Benchmark for C5H6ClNO5 (P-1)

Volume. Calculations give 9.64 Å³/atom with r2SCAN+rVV10. Experiment gives 10.56 Å³/atom (291 K, diffraction).